At the vdW-DF-cx level, TiPdAu [I4mm] (remark: without LO-TO splitting) shows an ω_max(Γ) of 224 cm⁻¹.
At the PBEsol level, Y6In2GaP3 [C2/m] (+1% biaxial strain in the (010) plane, other dimensions held) (remark: without LO-TO splitting) shows an ω_max(Γ) of 308 cm⁻¹.
At the EAM (force field) level, TaPt8 [I4/mmm] (+0.8% uniaxial strain along [100]) (remark: without LO-TO splitting) shows an ω_max(Γ) of 144 cm⁻¹.
According to HSE06, Ag2GeS2Te [Cmc2_1] (+1.5% shear strain between [010] and [001]) (remark: without LO-TO splitting) has an ω_max(Γ) of 406 cm⁻¹.
According to r²SCAN, Ba4ZnCuO6 [C2/m] (remark: without LO-TO splitting) has an ω_max(Γ) of 532 cm⁻¹.
According to rev-vdW-DF2, Pb5SnTe6 [C2/m] (remark: without LO-TO splitting) has an ω_max(Γ) of 101 cm⁻¹.
According to SG4, W3SiGe5 [C2] (remark: without LO-TO splitting) has an ω_max(Γ) of 356 cm⁻¹.
At the r²SCAN level, CuCd [Pnma] (on the lattice of PdCd) (remark: without LO-TO splitting) shows an ω_max(Γ) of 157 cm⁻¹.
According to MACE-MPA-0 (machine-learned potential), Mg3Cd4S5Se2 [R3m] (remark: without LO-TO splitting) has an ω_max(Γ) of 346 cm⁻¹.
At the PBEsol level, WRu3Si4 [R3] (+2.25% shear strain between [11-20] and [1-100]) (remark: without LO-TO splitting) shows an ω_max(Γ) of 443 cm⁻¹.
According to PET-MAD-S 1.6 (machine-learned potential), HfPtPdCu [I-4m2] (remark: without LO-TO splitting) has an ω_max(Γ) of 183 cm⁻¹.
According to PBEsol, TiZn6Rh [Fm-3m] (remark: without LO-TO splitting) has an ω_max(Γ) of 288 cm⁻¹.
At the PBEsol level, Al5P2As2Sb [Imm2] (at 4 GPa) (remark: without LO-TO splitting) shows an ω_max(Γ) of 445 cm⁻¹.
At the GFN1-xTB (tight binding) level, GeC [P-6m2] (remark: without LO-TO splitting) shows an ω_max(Γ) of 906 cm⁻¹.
At the GFN1-xTB (tight binding) level, In4GaN5 [Imm2] (remark: without LO-TO splitting) shows an ω_max(Γ) of 466 cm⁻¹.
At the PBEsol level, CdAl2S4 [P-42m] (remark: without LO-TO splitting) shows an ω_max(Γ) of 470 cm⁻¹. Measurements on CdAl2S4 (I-4) find a highest zone-centre phonon of 446.9 cm⁻¹ (single crystal, Raman scattering at room temperature).
At the r²SCAN level, AgBi3O6 [P2/m] (remark: without LO-TO splitting) shows an ω_max(Γ) of 576 cm⁻¹.
At the LDA level, AuRhO2 [P6_3/mmc] (remark: without LO-TO splitting) shows an ω_max(Γ) of 663 cm⁻¹.
At the HISS level, YNbN2 [P6_3/mmc] (+3% biaxial strain in the (0001) plane) (remark: without LO-TO splitting) shows an ω_max(Γ) of 698 cm⁻¹.
According to HSE06, A15 Ti3Pt (remark: without LO-TO splitting) has an ω_max(Γ) of 307 cm⁻¹.
At the PET-OMAD-S (machine-learned potential) level, Mg2AgGaTe4 [I-42m] (remark: without LO-TO splitting) shows an ω_max(Γ) of 257 cm⁻¹.
At the PBEsol level, ZrTaNb [I4mm] (remark: without LO-TO splitting) shows an ω_max(Γ) of 184 cm⁻¹.
At the r²SCAN level, Pd5Pb [C2/m] (remark: without LO-TO splitting) shows an ω_max(Γ) of 198 cm⁻¹.
According to PET-OMat-S+D3(BJ) (machine-learned potential), Na2InRhCl6 [R3] (remark: without LO-TO splitting) has an ω_max(Γ) of 247 cm⁻¹.
At the PBEsol level, Sr2Ni2Ru2Si3Ge [C2] (+0.75% biaxial strain in the (001) plane) (remark: without LO-TO splitting) shows an ω_max(Γ) of 407 cm⁻¹.
At the MACE-MPA-0 (machine-learned potential) level, YRhPtPd [Pmmm] (remark: without LO-TO splitting) shows an ω_max(Γ) of 177 cm⁻¹.
According to HSE03, Ba2As [I4/mmm] (-1.5% biaxial strain in the (100) plane) (remark: without LO-TO splitting) has an ω_max(Γ) of 146 cm⁻¹.
According to r²SCAN+D3(BJ), In4SSe3Te2 [R3m] (remark: without LO-TO splitting) has an ω_max(Γ) of 247 cm⁻¹.
According to r²SCAN, Be4Zn4S5Se3 [R3m] (remark: without LO-TO splitting) has an ω_max(Γ) of 615 cm⁻¹.
At the PET-OMAD-S (machine-learned potential) level, RhSi2 [Fm-3m] (remark: without LO-TO splitting) shows an ω_max(Γ) of 296 cm⁻¹.
At the HSE06 level, baddeleyite-type TiO2 [P21/c] (+3% biaxial strain in the (001) plane) (remark: doubtful: it relaxed to a cell whose proportions differ from the given one's by over 8%; without LO-TO splitting) shows an ω_max(Γ) of 842 cm⁻¹. Measurements on unstrained TiO2 (P42/mnm) find a highest zone-centre phonon of 828 cm⁻¹ (300 K, polarised Raman).
According to SevenNet-0 (machine-learned potential), Cd4Hg2S3TeSe2 [Cm] (-3.6% biaxial strain in the (001) plane, other dimensions held) (remark: without LO-TO splitting) has an ω_max(Γ) of 294 cm⁻¹.